Simulation summary

Formula  Symmetry  Case  Theory  Remark  Result  measured
C4H6O2  No. 14  at 3 GPa  r2SCAN+D3(BJ)  -  average volume per atom 7.2 Å³/atom  C4H6O2 (P21/c) at ambient pressure: volume 8.96 Å³/atom (180 K, diffraction)
MgBeSi2As4  No. 82  -  GGA-PBEsol  -  lowest q = 0 optical phonon frequency ν_opt (minus sign if imaginary) 84.31 1/cm  -
GeSi7  R-3m  +2.4% biaxial strain in the (0001) plane  GGA-PBEsol  -  average volume per atom 22.5 Å³/atom  -
RhNi4  No. 139  -2% (001) biaxial strain  GGA-PBEsol  -  average volume per atom 11.0 Å³/atom  -
Pt4Al  No. 87  -  MS-PBEl  -  ΔHf -0.50 eV/atom  -
TaCr3Al2C2  No. 156  -  MS-PBEl  -  average DOS within approximately ±0.2 eV of the Fermi level 0.592 states/eV per atom  -
Ti2ReS3Se3  No. 8  -  r2SCAN+SOC  doubtful: it includes the strain energy of another functional's geometry  ΔHf -1.01 eV/atom  -
MnAs2Se2  No. 164  -  DFT-LDA  -  average DOS within approximately ±0.2 eV of the Fermi level 0.493 states/eV per atom; highest spin magnetic moment among all atomic sites 2.124 Bohr magnetons; spin-orbit-induced magnetic anisotropy energy (positive for an easy axis) -0.091 meV/atom; volumetric magnetocrystalline anisotropy Kmc (positive for easy axis, negative for easy plane) -0.703 MJ/m³; orbital magnetic moment of the most magnetic element 0.024 Bohr magnetons  -
SbNbO4  C2/c  -  GGA-PBEsol  -  strong optical absorption onset E_onset at 10 μm⁻¹ 2.222 eV; R at 589 nm 31.60 %; n at 589 nm 3.558; extinction coefficient κ (λ = 589 nm) 0.181; n at 193 nm 1.996; extinction coefficient κ (λ = 193 nm) 1.608  SbNbO4 (stibiocolumbite, Pna21): refractive index 2.419 (at 589 nm, middle principal value, natural mineral, may contain Ta)
LuB2C2  No. 127  -  GGA-PBEsol  -  average volume per atom 9.5 Å³/atom  volume 9.76 Å³/atom (diffraction)
La4Pb3  No. 148  -  HSE  doubtful: this method may have relaxed the cell to another structure than the given one  average volume per atom 35.5 Å³/atom  La4Pb3 (I-43d): volume 33.81 Å³/atom (diffraction)
Mg3TaAu4  No. 123  -  DFT-LDA  -  ΔHf -0.46 eV/atom  -